{"compound": "Ga4NP2As", "space_group": "Pmm2", "method": "HSE06", "remark": "doubtful", "theoretical bandgap [eV]": 0.2}
{"compound": "monoclinic Mg₂ZnN₂", "space_group": "C2/m, No. 12", "method": "DD-r2SCANH", "theoretical bandgap [eV]": 2.2}
{"compound": "orthorhombic Na₂HgCl₄", "space_group": "Cmmm, No. 65", "method": "evGW0@r2SCAN", "theoretical bandgap [eV]": 5.1}
{"compound": "Hf3TiC4", "space_group": "Cmmm", "method": "HSE06", "theoretical bandgap [eV]": 0.0}
{"compound": "orthorhombic SnGe₂Si₂", "space_group": "Imm2, No. 44", "method": "HISS", "theoretical bandgap [eV]": 0.8}
{"compound": "cubic Ba₂TlTaO₆", "space_group": "Fm3̄m, No. 225", "system": "+1.6% axial strain in the [001] direction", "method": "HSE06", "theoretical bandgap [eV]": 3.9}
{"compound": "orthorhombic Na₂ZnSiS₂Se₂", "space_group": "Fmm2, No. 42", "system": "-1.2% biaxial strain parallel to (010)", "method": "HSE06", "theoretical bandgap [eV]": 2.1}
{"compound": "tetragonal SnO₂", "space_group": "I4̄, No. 82", "experiment": "SnO2 (phase not stated): band gap = 3.5 eV (before swift heavy ion irradiation)", "method": "DD-PBE0", "theoretical bandgap [eV]": 6.0}
{"compound": "rhombohedral In₃BPSb₃", "space_group": "R3m, No. 160", "system": "constrained to the In₃BAsSb₃ lattice", "method": "HSE06", "theoretical bandgap [eV]": 0.0}
{"compound": "cubic Mn₃Si", "space_group": "Pm3̄n, No. 223", "system": "constrained to the Mo₃Si lattice", "experiment": "unstrained Mn3Si (Fm-3m): band gap = 0 eV (a metal, no gap)", "method": "PBEsol", "theoretical bandgap [eV]": 0.0}
{"compound": "Be2ZnSe3", "space_group": "Cc", "method": "PBEsol+D3(BJ)", "theoretical bandgap [eV]": 2.5}
{"compound": "tetragonal Sn₂PbSSeTe", "space_group": "I4mm, No. 107", "method": "HSE06", "theoretical bandgap [eV]": 0.3}